DFT results

K2NiBr5 (space group P4/mmm), S substituting for Br (5-fold site), 1 in 20
functional: r2SCAN meta-GGA
remark: doubtful
lattice constant a: 7.129 Å
lattice constant c: 5.046 Å

Ba4AgIn (space group P4/mmm), (101) surface, 15.9 Å film
functional: SOGGA
work function: 2.23 eV

Pd2Pt5Sc (space group C2/m, no. 12), nickel-for-platinum substitution (next to 8 Pt and 4 Sc), 1 in 20
functional: HSE06 hybrid DFT
remark: doubtful
substitution energy: -0.20 eV

Zr3Hf2ScN6 (space group C2/m, no. 12), (010)-oriented surface, 9.6 Å film
functional: GGA-PBEsol
surface energy: 3.11 J/m²

silicon ditelluride, neutral tellurium vacancy (site 2 of 2) in a sheet, 24-atom cell
functional: DFT-LDA
calculated widest gap near the Fermi level: 1.421 eV
calculated gap between filled and empty levels: 1.421 eV

CoRuMgGe (space group F-43m, no. 216)
functional: GGA-PBEsol
density of states within about 0.4 eV of the Fermi level: 0.735 states/eV per atom

ZnNb4Si (space group P4/mcc, no. 124), (101)-oriented surface, 7.8 Å film
functional: HSE12
remark: doubtful: it includes the strain energy of another functional's geometry
surface energy: 2.52 J/m²

Zn2MgO3 (space group P-3m1, no. 164)
functional: B1WC
calculated widest gap near the Fermi level: 3.127 eV
calculated gap between filled and empty levels: 3.127 eV
expt.: Zn2MgO3 (alloy, P63mc): band gap 3.99 eV (film, optical transmission)

AlIn6PSb6 (space group P1, no. 1), neutral indium vacancy (site 2 of 6), 28-atom cell
functional: optB88-vdW
calculated gap between filled and empty levels: 0.000 eV

CuLaO3 (space group Ama2, no. 40), barium-for-lanthanum substitution, 1 in 6
functional: HSE06 hybrid DFT
calculated widest gap near the Fermi level: 1.688 eV
calculated gap between filled and empty levels: 0.370 eV
net spin moment of the cell: 1 μB
largest spin moment on one atom: 0.456 μB

D022 niobium trialuminide
functional: rev-vdW-DF2
density of states within about 0.2 eV of the Fermi level: 0.155 states/eV per atom
mean Fermi velocity: 2.913 10⁵ m/s

nickel monosilicide (space group P4/mmm, no. 123)
functional: PET-OMat-S (machine-learned potential)
formation energy: -0.29 eV per atom
expt.: NiSi (Pnma): formation enthalpy -86.3 kJ/mol

Ti5NbC6 (space group C2/m, no. 12), (010)-oriented surface, 9.2 Å film
functional: r2SCAN+SOC
work function: 3.69 eV

BiZrHf (space group Pnma, no. 62), (001)-oriented surface, 14.2 Å film
functional: HSE06 hybrid DFT
density of states within about 0.2 eV of the Fermi level: 0.700 states/eV per atom

ZnCd4S4Te (space group R3m, no. 160), gold-for-cadmium substitution (site 4 of 4), 1 in 16
functional: SevenNet-l3i5 (machine-learned potential)
substitution energy: 1.90 eV

ordered Sn0.5Ge0.5Se2 (space group P1, no. 1)
functional: PET-OMat-S+D3(BJ) (machine-learned potential)
remark: doubtful: the cell and its end members may not have kept one structure
energy of mixing from GeSe2 and SnSe2 in the Fdd2 structure: 6.275 meV/atom

black P (space group Cmce), Bi substituting for P, 1 in 24
functional: r2SCAN meta-GGA
remark: doubtful: it includes the strain energy of another functional's geometry
substitution energy: 0.58 eV

Mn2Ca2O2SSe (space group P1, no. 1), neutral manganese vacancy (9-fold site), 32-atom cell, from the pure elements
functional: HSE06 hybrid DFT
formation energy: 4.33 eV

Sc3GeTe2 (space group C2/c), (010) surface, 6.0 Å film
functional: GGA-PBEsol
work function: 3.72 eV

bismuth niobate (space group C2/c, no. 15), (010)-oriented surface, 5.6 Å film
functional: GGA-PBEsol
electron affinity: 4.78 eV

Cs2GeF2Br4 (space group I4/mmm)
functional: r2SCAN meta-GGA
calculated band gap: 2.43 eV

Mo4W3Nb4 (space group C2/m, no. 12), (110)-oriented surface, 8.9 Å film
functional: HISS
calculated band gap: 0.00 eV

Al3In2P2As3 (space group Cm, no. 8)
functional: r2SCAN meta-GGA
lattice constant a: 13.45 Å
lattice constant b: 4.078 Å
lattice constant c: 9.989 Å

KHO (space group P21/c, no. 14), (010)-oriented surface, 7.9 Å film
functional: r2SCAN meta-GGA
distance between the film's outermost nuclei: 7.240 Å
shortest distance between two atoms: 0.962 Å

AlZn2CaSi, (100)-cut slab, about 12 Å thick ({100} on the underlying tetragonal axes), with Li for the outermost Ca
functional: GGA-PBEsol
work function: 4.35 eV

Bi3SnAu3 (space group R-3, no. 148), (0001)-oriented surface, 11.3 Å film
functional: r2SCAN meta-GGA
work function: 4.45 eV

CuAl2-type In2Ag, aluminum-for-indium substitution, 1 in 16
functional: MACE-MPA-0 (machine-learned potential)
substitution energy: 0.33 eV

TiCo2Al3 (space group P4/mmm)
functional: DFT-LDA
density of states within about 0.4 eV of the Fermi level: 0.625 states/eV per atom

TlSe-type In0.5Ga0.5Te, beryllium-for-gallium substitution, 1 in 8
functional: PET-OMAD-S (machine-learned potential)
substitution energy: 0.37 eV

Ag3Ni6NbTi5 (space group Cm, no. 8), far pair
functional: PET-OMAD-S (machine-learned potential)
remark: doubtful
interaction energy of the pair (negative for attraction): -0.011 eV

ZrNiBi (space group F-43m)
functional: HSE06 hybrid DFT
density of states within about 0.4 eV of the Fermi level: 0.432 states/eV per atom

Ni2PtFe6Mn (space group P4mm, no. 99), cobalt-for-iron substitution (next to 4 Fe and 8 Ni), 16.7% Co
functional: GGA-PBEsol
remark: doubtful
density of states within about 0.4 eV of the Fermi level: 1.139 states/eV per atom
spin polarisation near the Fermi level: -29.45 %
net spin moment of the cell: 12.87 μB
largest spin moment on one atom: 2.650 μB